Simulation summary

At the DFT (r2SCAN) level, Ba2Ga2O5 [C2/m] (on the lattice of Ba2In2O5) shows a ⟨d_NN⟩ of 2.088 Å and a mean Ga-site bond distance (CN = 5) of 2.065 Å.

According to PET-OMat-S+D3(BJ) (machine-learned potential), RbTaSI4 [No. 5] has an incompressibility of 13 GPa.

According to DFT (PBEsol), Ir7Sn [Fm-3m] (remark: without LO-TO splitting) has a highest Γ-point phonon frequency of 224 cm^-1.

According to rVV10, HFeO2 [No. 1] has a V/N of 9.4 Å3/atom. Experiment gives HFeO2 (Cmc21) a volume of 9.31 Å³/atom (diffraction).

At the hybrid DFT (HSE06) level, CrMo4 [No. 166] shows a near-Fermi-level density of states (DOS, window half-width ≈ 0.2 eV) of 0.466 states/eV per atom.

At the DFT (r2SCAN) level, NbVTa2 [No. 225] shows a near-Fermi-level density of states (DOS, window half-width ≈ 0.2 eV) of 1.520 states/eV per atom, an average Fermi velocity of 4.663 10⁵ m/s, a Drude plasma energy ħω_p averaged over directions of 7.999 eV and a direction-averaged ρλ of 4.258 10⁻¹⁶ Ω m².

At the PBEsol+DMFT level, Nb3Zn [No. 221] (at the lattice parameters of Zr3Zn) shows a long-time d-shell moment in the paramagnet (maximum over sites) of 0.264 Bohr magnetons, a largest instantaneous d-shell moment m_inst of 1.800 Bohr magnetons and a quasiparticle mass enhancement of 1.211.

According to GFN1-xTB (tight binding), ordered In0.2Ga0.4Al0.4As [No. 119] (remark: without LO-TO splitting) has a highest Γ-point phonon frequency of 340 cm^-1.

According to DFT (r2SCAN), Ta7Al [Cmmm] (remark: doubtful: the average over energy may be far from the value at the Fermi level itself, and can even change the other way) has a near-Fermi-level density of states (DOS, window half-width ≈ 0.2 eV) of 1.121 states/eV per atom.

According to hybrid DFT (HSE06), Mn3HgS3Te [No. 25] (at the lattice parameters of Mg3HgS3Te) has a magnetization M of 1.88 μB per atom.

According to DFT (r2SCAN), CaInLiS3 [No. 12] (remark: doubtful: two programs disagree under PBEsol) has a directionally averaged hole effective mass (harmonic mean) of 0.921 m_0.

At the rVV10 level, C2H2O4 [P21/c] (at 2 GPa) (remark: without LO-TO splitting) shows a highest Γ-point phonon frequency of 2750 cm^-1.